Sr2PdPtGe6 (space group No. 38)
functional: DFT-r2SCAN
D(E) averaged from about 0.2 eV below to about 0.2 eV above E_F: 0.332 states/eV per atom

TaIr7 (space group No. 225)
functional: HSEsol
D(E) averaged from about 0.2 eV below to about 0.2 eV above E_F: 0.609 states/eV per atom
polycrystalline shear modulus in the Voigt-Reuss-Hill approximation: 265.5 GPa
Hill-averaged Young's modulus: 651.8 GPa
C11: 663.9 GPa
C12: 265.8 GPa
C44: 322.0 GPa

Ru2CuAl3 (space group No. 65), 5 GPa
functional: DFT-r2SCAN
D(E) averaged from about 0.2 eV below to about 0.2 eV above E_F: 0.289 states/eV per atom

Y3AlN (space group No. 221), +0.8% isotropic strain within the (111) plane
functional: r2SCAN+rVV10
D(E) averaged from about 0.2 eV below to about 0.2 eV above E_F: 0.400 states/eV per atom
E_strained − E_unstrained: 1.802 meV atom⁻¹
mean in-plane stress σ_∥ (positive = tensile): 1.656 GPa

Pt3Pd (space group I4/mmm), +3% biaxial strain in the (001) plane
functional: DFT-r2SCAN
D(E) averaged from about 0.2 eV below to about 0.2 eV above E_F: 1.597 states/eV per atom
Fermi-surface average of v_F: 3.028 10⁵ m/s
mean in-plane stress σ_∥ (positive = tensile): 3.796 GPa

Ti2Al3 (space group No. 43)
functional: DFT-r2SCAN
D(E) averaged from about 0.2 eV below to about 0.2 eV above E_F: 0.528 states/eV per atom

InAu2Al (space group No. 123)
functional: r2SCAN+SOC
D(E) averaged from about 0.2 eV below to about 0.2 eV above E_F: 0.374 states/eV per atom
Fermi-surface average of v_F: 10.39 10⁵ m/s

SrMgCu2Si2 (space group No. 164)
functional: DFT-HSE06
D(E) averaged from about 0.2 eV below to about 0.2 eV above E_F: 0.345 states/eV per atom
polycrystalline shear modulus in the Voigt-Reuss-Hill approximation: 48.65 GPa
Hill-averaged Young's modulus: 118.8 GPa
C11: 166.4 GPa
C12: 40.50 GPa
C13: 33.32 GPa

Ir3Ge (space group No. 140), lattice parameters set to Ir3Si values
functional: DFT (LDA)
D(E) averaged from about 0.2 eV below to about 0.2 eV above E_F: 0.547 states/eV per atom

ZnZr (space group No. 164)
functional: LAK
D(E) averaged from about 0.2 eV below to about 0.2 eV above E_F: 0.743 states/eV per atom
Fermi-surface average of v_F: 3.262 10⁵ m/s

zinc-blende manganese mononitride
functional: DFT-PBEsol
D(E) averaged from about 0.2 eV below to about 0.2 eV above E_F: 0.578 states/eV per atom
Fermi-surface average of v_F: 1.407 10⁵ m/s

Ti2Ge (space group P-62m)
functional: optB88-vdW
D(E) averaged from about 0.2 eV below to about 0.2 eV above E_F: 0.656 states/eV per atom

MoPt2-type VPt2 (space group Immm), -2.25% biaxial strain in the (010) plane
functional: DFT (LDA)
D(E) averaged from about 0.2 eV below to about 0.2 eV above E_F: 0.654 states/eV per atom
Fermi-surface average of v_F: 4.982 10⁵ m/s

Y2Cu3Zn (space group No. 8)
functional: AM05
D(E) averaged from about 0.2 eV below to about 0.2 eV above E_F: 0.677 states/eV per atom

cobalt monosilicide (CoSi) (space group No. 62)
functional: v2-sregTM
D(E) averaged from about 0.2 eV below to about 0.2 eV above E_F: 0.510 states/eV per atom

ZrW2C (space group No. 194)
functional: r2SCAN+SOC
D(E) averaged from about 0.2 eV below to about 0.2 eV above E_F: 0.663 states/eV per atom

Sc2Pd3In2 (space group No. 166)
functional: DFT-HSE06
D(E) averaged from about 0.2 eV below to about 0.2 eV above E_F: 0.259 states/eV per atom

NbV2CN2 (space group No. 38)
functional: SCAN
D(E) averaged from about 0.2 eV below to about 0.2 eV above E_F: 0.573 states/eV per atom

AlAgZn (space group P-6m2)
functional: AM05
D(E) averaged from about 0.2 eV below to about 0.2 eV above E_F: 0.402 states/eV per atom

Ta2Ru (space group No. 139)
functional: HSEsol
D(E) averaged from about 0.2 eV below to about 0.2 eV above E_F: 0.584 states/eV per atom
Fermi-surface average of v_F: 4.899 10⁵ m/s

hexagonal Mn3Ge (space group No. 194), +1.6% isotropic strain within the (0001) plane
functional: DFT-PBEsol
D(E) averaged from about 0.2 eV below to about 0.2 eV above E_F: 1.258 states/eV per atom
spin polarisation near the Fermi level: 47.64 %
largest atomic spin magnetic moment: 1.500 μ_B
E_strained − E_unstrained: 7.465 meV atom⁻¹
mean in-plane stress σ_∥ (positive = tensile): 6.511 GPa
expt.: unstrained Mn3Ge (hexagonal, breathing kagome, P63/mmc): ordered moment 2.2 μB (for Mn, 10 K, polarized neutron diffraction)

MgLa3O (space group Pm-3m)
functional: DFT-PBEsol
remark: doubtful
D(E) averaged from about 0.2 eV below to about 0.2 eV above E_F: 0.692 states/eV per atom

TaNi5 (space group F-43m), -1.2% uniaxial strain along [111]
functional: r2SCAN+rVV10
D(E) averaged from about 0.2 eV below to about 0.2 eV above E_F: 0.695 states/eV per atom

B11 TiAu (space group No. 129), shear strain of +1.12% between the [110] and [001] directions
functional: DFT (LDA)
D(E) averaged from about 0.2 eV below to about 0.2 eV above E_F: 0.512 states/eV per atom
Fermi-surface average of v_F: 4.278 10⁵ m/s
E_strained − E_unstrained: 0.666 meV atom⁻¹
σ_shear: 1.172 GPa